We ran SevenNet-l3i5 (machine-learned potential) on CPb9 [#82] (remark: doubtful: it relaxed to a cell whose proportions differ from the given one's by over 8%) and found that its cell volume per atom is 33 A^3/atom.
We ran MACE-MPA-0 (machine-learned potential) on rhodium(IV) oxide [#141] and found that its cell volume per atom is 13 A^3/atom.
Measurements on TaSe2 (P63/mmc) find a volume of 21.75 Å³/atom (diffraction). When 3R-tantalum(IV) selenide is calculated with PBE+D3(BJ), the cell volume per atom is 21 A^3/atom.
When Hf3TiO8 [#21] is calculated with PET-OMat-S (machine-learned potential), the cell volume per atom is 14 A^3/atom.
We ran Stillinger-Weber (force field) on Zn2STe [#115] (biaxially strained by -3% in the (001) plane) and found that its cell volume per atom is 24 A^3/atom.
When 1T-hafnium(IV) selenide (biaxially strained by +3% in the (0001) plane) is calculated with optB88-vdW, the cell volume per atom is 27 A^3/atom.
Measurements on unstrained MgAl2S4 (Pnma) find a volume of 19.10 Å³/atom (diffraction). When MgAl2S4 [Fd-3m] (-0.5% biaxial strain in the (001) plane) is calculated with DFT (PBE), the cell volume per atom is 19 A^3/atom.
When SnGeSi [#156] (-2.4% [0001] uniaxial strain) is calculated with PET-MAD-S 1.6 (machine-learned potential), the cell volume per atom is 26 A^3/atom.